Simulation summary

Calculations on TiPdAu6 (C2/m) (+2% uniaxial strain along [100]) with PBEsol yield an atomic volume of 16.4 Å3/atom.
Calculations on C9H10N2 (P21) with rVV10 yield an atomic volume of 9.0 Å3/atom. Experiment gives C9H10N2 (P21) a volume of 9.33 Å³/atom (153 K, diffraction).
With r2SCAN, we obtain for Cu2SnBi (P-6m2) an atomic volume of 20.1 Å3/atom.
With PBEsol, we obtain for tungstia (P-42_1m, no. 113) (uniaxially strained by -1.6% along [001]) an atomic volume of 13.9 Å3/atom. When unstrained WO3 (P21/c) is measured, the volume is 13.24 Å³/atom (diffraction).